First-principles data

formula	symmetry	system	method	remark	result	experimental value
tetragonal Ti₂WNbC₄	#99	-	HSE	-	density of states N(E) averaged over approximately EF ± 0.2 eV 0.284 states/eV per atom	-
MnNbAl	P63/mmc	-	TM	doubtful	density of states N(E) averaged over approximately EF ± 0.2 eV 0.709 states/eV per atom	-
monoclinic CoPt₂Ni	#10	biaxial ε∥ = +1.2%, (001) plane	GGA-PBEsol	-	density of states N(E) averaged over approximately EF ± 0.2 eV 1.267 states/eV per atom; Fermi-surface average of vF 2.958 10⁵ m/s; spin polarisation of the electronic states near the Fermi level -69.33 %; maximum spin magnetic moment on a single atom 1.938 Bohr magnetons; elastic strain energy 5.606 meV per atom; mean in-plane normal stress in the tension-positive convention 5.562 GPa	-
orthorhombic OsCu₅	#65	fixed OsPt₅ cell	HSE	-	density of states N(E) averaged over approximately EF ± 0.2 eV 0.487 states/eV per atom	-
tetragonal VIr	-	-	TPSS	-	density of states N(E) averaged over approximately EF ± 0.2 eV 1.083 states/eV per atom; Fermi-surface average of vF 4.470 10⁵ m/s	-
MgSn3	Pm-3m	-	GGA-PBEsol	doubtful	density of states N(E) averaged over approximately EF ± 0.2 eV 0.526 states/eV per atom; Fermi-surface average of vF 8.125 10⁵ m/s	-
MoSi2-type Ti₂Pd	-	-	GGA-PBEsol	-	density of states N(E) averaged over approximately EF ± 0.2 eV 0.619 states/eV per atom; Fermi-surface average of vF 4.247 10⁵ m/s; directionally averaged bare plasma frequency 4.526 eV; in-plane Drude plasma frequency 4.759 eV; ħω_p,c 4.019 eV; ρ × λ (directional average) 11.16 10⁻¹⁶ Ω m²	-
hexagonal La₂Pd₂SnAs	#187	fixed La₂Pd₂GeAs cell	HSE	-	density of states N(E) averaged over approximately EF ± 0.2 eV 0.392 states/eV per atom	-
hexagonal SrMgGa₄	#187	-	rMS-RPBEl	-	density of states N(E) averaged over approximately EF ± 0.2 eV 0.291 states/eV per atom	-
NbRu2Mo3	Amm2	-	HSE	-	density of states N(E) averaged over approximately EF ± 0.2 eV 0.579 states/eV per atom	-
tetragonal Ti₅CuAl₄	#123	-	HSEsol	-	density of states N(E) averaged over approximately EF ± 0.2 eV 0.560 states/eV per atom	-
orthorhombic MoRh	#65	fixed VRh cell	r²SCAN	-	density of states N(E) averaged over approximately EF ± 0.2 eV 0.830 states/eV per atom; Fermi-surface average of vF 3.728 10⁵ m/s; directionally averaged bare plasma frequency 5.540 eV; ρ × λ (directional average) 7.952 10⁻¹⁶ Ω m²	-
cubic HfGa₇	#225	-	rev-vdW-DF2	-	density of states N(E) averaged over approximately EF ± 0.2 eV 0.486 states/eV per atom	-
orthorhombic Ta₂MoVC₄	#25	-	HISS	-	density of states N(E) averaged over approximately EF ± 0.2 eV 0.437 states/eV per atom	-
cubic ScPdCoGa	#216	-	PBEsol+SOC	not the ground state	density of states N(E) averaged over approximately EF ± 0.2 eV 0.552 states/eV per atom; maximum spin magnetic moment on a single atom 0.830 Bohr magnetons; highest atom-resolved orbital moment mL in absolute value 0.048 Bohr magnetons	-
monoclinic VIr₂Ni₂	#12	-	HSE	doubtful: the average over energy may be far from the value at the Fermi level itself, and can even change the other way	density of states N(E) averaged over approximately EF ± 0.2 eV 0.659 states/eV per atom	-
rhombohedral In₃GaN₃Sb	#160	-	PBEsol+D3(BJ)	-	density of states N(E) averaged over approximately EF ± 0.2 eV 0.139 states/eV per atom	-
tetragonal Ni₂B (dinickel boride)	#140	biaxial ε∥ = +1%, (001) plane	LAK	-	density of states N(E) averaged over approximately EF ± 0.2 eV 0.614 states/eV per atom	-
orthorhombic Mo₃V	#63	-	r²SCAN	-	density of states N(E) averaged over approximately EF ± 0.2 eV 0.519 states/eV per atom	-
hexagonal Sc₆CuP₂	#189	-	optB88-vdW	-	density of states N(E) averaged over approximately EF ± 0.2 eV 1.439 states/eV per atom; maximum spin magnetic moment on a single atom 0.000 Bohr magnetons	-
CsNaSn2Sb2	P-3m1	-	GGA-PBEsol	-	density of states N(E) averaged over approximately EF ± 0.2 eV 0.472 states/eV per atom	-
tetragonal VCuAl	#107	-	r²SCAN	-	density of states N(E) averaged over approximately EF ± 0.2 eV 0.525 states/eV per atom; Fermi-surface average of vF 3.473 10⁵ m/s; directionally averaged bare plasma frequency 3.725 eV; in-plane Drude plasma frequency 4.114 eV; ħω_p,c 2.791 eV; ρ × λ (directional average) 13.50 10⁻¹⁶ Ω m²	-
tetragonal WRuIr₂	#119	fixed WRuNi₂ cell	PBEsol+SOC	-	density of states N(E) averaged over approximately EF ± 0.2 eV 0.625 states/eV per atom	-
cubic Co₄N (tetracobalt nitride)	#221	biaxial ε∥ = +1.6%, (001) plane	r2SCAN+rVV10	-	density of states N(E) averaged over approximately EF ± 0.2 eV 0.953 states/eV per atom; spin polarisation of the electronic states near the Fermi level -79.31 %; maximum spin magnetic moment on a single atom 2.109 Bohr magnetons; elastic strain energy 7.320 meV per atom; mean in-plane normal stress in the tension-positive convention 7.139 GPa	Co4N (Pm-3m): ordered moment = 1.43 μB (film, for Co, 300 K, XMCD)